formula	symmetry	case	theory	remark	result	measured
Cs2KSb	F-43m	(331) surface	r²SCAN+rVV10	perhaps lowered by a distortion	surface energy per unit area 0.3 J/m^2	-
ScTi3Zn4	Im-3m	-	DFT (PBEsol)	-	calculated density 5.99 g/cm^3; decomposition energy (negative if stable) 44 meV/atom; density of states at the Fermi energy 0.81 per eV per atom	-
ordered Mg₀.₁₂₅Zn₀.₈₇₅O	Cm	-	DFT (r2SCAN)	-	shear modulus 43 GPa; modulus of elasticity 117 GPa	-
ordered CsGe₀.₇₅Si₀.₂₅	P4̄3n	-	DFT (r2SCAN)	-	magnetic moment per atom 0.0 μB per atom	-
As₂Bi₂Cs₅In₂Rb	Cm	-	Boltzmann equation in r²SCAN+rVV10	-	Wigner coherence term as a fraction of the total lattice thermal conductivity at 300 K (r2SCAN, Boltzmann transport) 31.64 %; κ_L,max/κ_L,min at 300 K (r2SCAN, BTE) 2.12; lattice contribution to the thermal conductivity along the least conducting axis at 300 K, calculated by solving the BTE with the r²SCAN functional 0.19 W m⁻¹ K⁻¹; ⟨Γ/ω⟩ (phonon BTE, r2SCAN, 300 K) 4.71 %; isotropically averaged lattice contribution to the thermal conductivity at 300 K (vdW-corrected r2SCAN) 0.28 W m⁻¹ K⁻¹	-
CdMgSb₄Zn₂	P2₁	temperature: 300, mass of: Cd, mass: 65.4	Boltzmann equation in r²SCAN, with Cd's mass set to 65.4	-	share of κ_lat due to interband phonon tunnelling at 300 K (r2SCAN, Boltzmann equation, mass substitution on one element) 7.27 %; Γ_4ph/Γ_total of heat-carrying phonons at 300 K (r2SCAN, BTE, mass of one element changed) 8.4 %; phonon mean free path at 50% cumulative lattice thermal conductivity at 300 K (BTE, r2SCAN, one element's mass changed) 82.9 nm; κ_ph,a (300 K, r2SCAN BTE, modified mass for one atomic species) 1.94 W m⁻¹ K⁻¹; b-direction κ_ph at 300 K from the Peierls–Boltzmann equation at the r²SCAN level, with one element assigned a different atomic mass 1.91 W m⁻¹ K⁻¹; c-axis lattice thermal conductivity at 300 K from the Boltzmann transport equation in r2SCAN with the atomic mass of one element altered 1.72 W m⁻¹ K⁻¹	-
B₂CrO₆Y	R3̄	-	r²SCAN+U	-	K_0 177 GPa	-
Ag₂BaO₂	I4₁/amd	-	DFT (r2SCAN)	-	calculated density 6.89 g/cm^3; decomposition energy (negative if stable) 16 meV/atom; cohesive energy 3.96 eV atom⁻¹	-
Li₃N	P6/mmm	-	DFT (r2SCAN)	-	average volume per atom 11 Å3/atom	volume 11.36 Å³/atom (diffraction)
Ba₅Cu₄Pd₄	Pmma	-	r²SCAN+rVV10	-	magnetic moment per atom 0.0 μB per atom	-
BMoO₃	P6₃/m	-	r²SCAN+U	-	magnetic moment per atom 0.0 μB per atom	-
Ga₈Rh	I4/mcm	-	DFT (r2SCAN)	-	K_0 84 GPa	-
BeO₃Si	Ibam	temperature: 300	hybrid DFT (HSE06)	-	HSE06 κ_ph(300 K) along the crystallographic c axis from the Peierls–Boltzmann equation 28.49 W m⁻¹ K⁻¹	-
AsGa₂Li₂P₃Zn₂	P4̄m2	-	hybrid DFT (HSE06)	-	E_f -0.5 eV atom⁻¹	-
AlNb₆Sb	Pm3̄	-	DFT (PBEsol)	-	E_f -0.2 eV atom⁻¹	-
CaNaS₃Tm	C2/m	-	r²SCAN+rVV10	-	K_0 60 GPa	-